Computed values

With WC, we obtain for In4Al2PAs5 (space group P3m1) (remark: doubtful: it includes the strain energy of another functional's geometry) a ΔE_f of -0.3 eV per atom.
Calculations on ordered Mg0.5Zn0.5Au (space group P4/mmm, no. 123) with r2SCAN+SOC yield a calculated bandgap of 0.0 eV.
With MACE-MPA-0 (machine-learned potential), we obtain for ordered AlSnSe1.5S0.5 (space group Fmm2, no. 42) a transverse sound velocity v_t of the polycrystalline aggregate of 2.152 km s⁻¹ and a Debye temperature from elastic constants of 240.3 K.
With PBEsol, we obtain for Hg6SSe5 (space group P3m1, no. 156) a wavenumber of the lowest-lying optical phonon at the Brillouin zone centre (negative if imaginary) of 16.23 cm-1, a direction-averaged lattice contribution to the thermal conductivity at 300 K of 0.801 W m-1 K-1, a 300 K lattice thermal conductivity (LTC) transverse to the c axis of 0.761 W m-1 K-1 and an average lattice thermal conductivity of the isotopically pure crystal at 300 K of 0.802 W m-1 K-1.
With r²SCAN, we obtain for Al2WO6 (space group P-31m, no. 162) (-2.4% biaxial strain in the (0001) plane) a cell length a of 4.641 Å, a c lattice constant of 4.353 Å, a ρ_calc of 6.826 g cm⁻³, a mean nearest-neighbour (NN) spacing of 1.874 Å, a shortest Al nearest-neighbour distance of 1.869 Å and a longest Al bond length in the first coordination shell of 1.869 Å.
Calculations on HfNbC2 (space group R3m, no. 160) (on the lattice of TiNbC2) with PBEsol yield a DOS within ~0.2 eV of E_F of 0.434 states/eV per atom and an average electron speed at the Fermi level of 3.371 10⁵ m/s.
With HSE06, we obtain for LuO3 (space group Cmcm, no. 63) (-1% biaxial strain in the (001) plane) a mean atomic volume of 11 Å³ per atom.
Calculations on BiNbO4 (bismuth orthoniobate) (space group I41/a, no. 88) with r2SCAN+D3(BJ)-ATM yield a mean atomic volume of 13 Å³ per atom. As measured, BiNbO4 (P-1) has a volume of 13.55 Å³/atom (diffraction).
With r²SCAN, we obtain for SiC (space group P3m1) (+3% biaxial strain in the (11-20) plane, other dimensions held) (remark: without LO-TO splitting) a top zone-centre optical mode of 874 cm-1. Measurements on unstrained SiC (3-layer polytype, F-43m) find a highest zone-centre phonon of 795 cm⁻¹ (Raman).
With r²SCAN, we obtain for orthorhombic SrCuO2 a calculated bandgap of 0.0 eV. Experiment gives SrCuO2 (Cmcm) an optical gap of 1.42 eV (roughly, for light polarised along the Cu–O chains, at 300 K, by optical absorption and photoreflectance, on a single crystal).
With HSE06, we obtain for Sc2PBi (space group P63/mmc) (at 1.5 GPa) (remark: without LO-TO splitting) a top zone-centre optical mode of 299 cm-1.
With LDA, we obtain for F (elemental fluorine) (space group Cmce, no. 64) (at 1 GPa) (remark: without LO-TO splitting) a top zone-centre optical mode of 955 cm-1.
Calculations on delta-Al3Ni2 (space group P-3m1) (-2% uniaxial strain along [11-20]) with r²SCAN yield a mean ε_trans of 0.477 %.
With WC, we obtain for SrAl2Te4 (space group I422, no. 97) (-2.25% biaxial strain in the (001) plane) a strain energy E_s of 6.072 meV atom⁻¹ and an average in-plane normal stress (+ tensile, − compressive) of -1.411 GPa.
With r²SCAN, we obtain for Mo2WTiSi4 (space group Pmm2) a ΔE_f of -0.2 eV per atom.
Calculations on InZn (space group C2/m) with PBEsol yield a DOS within ~0.2 eV of E_F of 0.353 states/eV per atom, an average electron speed at the Fermi level of 13.31 10⁵ m/s, a free-carrier plasma energy averaged over all directions of 10.02 eV and a product of resistivity and electron mean free path, averaged over directions of 7.373 10⁻¹⁶ Ω m².
With r2SCAN+rVV10, we obtain for ZrGe2S5Te (space group Cm, no. 8) a mean atomic volume of 23 Å³ per atom.
With r²SCAN, we obtain for CsH2N (space group Cm, no. 8) (+1% biaxial strain in the (100) plane) a cell length a of 7.288 Å, a b-axis lattice constant of 5.059 Å, a c lattice constant of 4.284 Å, a ρ_calc of 3.265 g cm⁻³, a mean nearest-neighbour (NN) spacing of 1.513 Å and a shortest Cs nearest-neighbour distance of 2.977 Å. In the lab, unstrained CsH2N (tetragonal, P4/nmm) shows a density of 3.7 g/cm³ (298 K).
Calculations on Ti2CoSi (space group F-43m) with LDA yield a ΔE_f of -0.4 eV per atom.
Calculations on Pb2Si (space group I-4m2, no. 119) with r²SCAN yield a mean atomic volume of 34 Å³ per atom.
With PBEsol, we obtain for Sc2Se2Te (space group Immm, no. 71) a bulk modulus B of 45 GPa.
With HSEsol, we obtain for CrIr3 (space group Pm-3m, no. 221) (remark: without LO-TO splitting) a top zone-centre optical mode of 221 cm-1.
With r²SCAN, we obtain for Ba2HfSe4 (space group I4/mmm, no. 139) (+0.5% biaxial strain in the (001) plane) a strain energy E_s of 0.549 meV atom⁻¹ and an average in-plane normal stress (+ tensile, − compressive) of 0.557 GPa.
Calculations on Zr3RuAl3Sn2 (space group P-62m, no. 189) with OFR2 (remark: doubtful: it includes the strain energy of another functional's geometry) yield a ΔE_f of -0.5 eV per atom.
With r²SCAN, we obtain for Ti3Mo2WB6 (space group C2, no. 5) a wavenumber of the lowest-lying optical phonon at the Brillouin zone centre (negative if imaginary) of 193.7 cm-1.
Calculations on Li4S3OH4 (space group Pm, no. 6) with HSE06 yield a highest zone-center phonon frequency of the computed cell of 3779 cm-1.
Calculations on LaRuIrP2 (space group I-4m2, no. 119) with SCAN yield a calculated bandgap of 0.0 eV.
Calculations on SrSnSO6 (space group P312, no. 149) with PBEsol+D3(BJ) yield a m_h* (harmonic average over directions) of 4.034 m₀.
With HISS, we obtain for PdPt5Ag2 (space group Immm) a mean atomic volume of 15 Å³ per atom.
Calculations on ScCu4Zn (space group F-43m, no. 216) with PBEsol (remark: without LO-TO splitting) yield a top zone-centre optical mode of 348 cm-1.
Calculations on YKSTe (space group R3m) with optB88-vdW yield a calculated bandgap of 1.4 eV.
Calculations on Sc4La3BiO12 (space group P1) (+2% biaxial strain in the (001) plane) with r²SCAN yield a mean atomic volume of 14 Å³ per atom.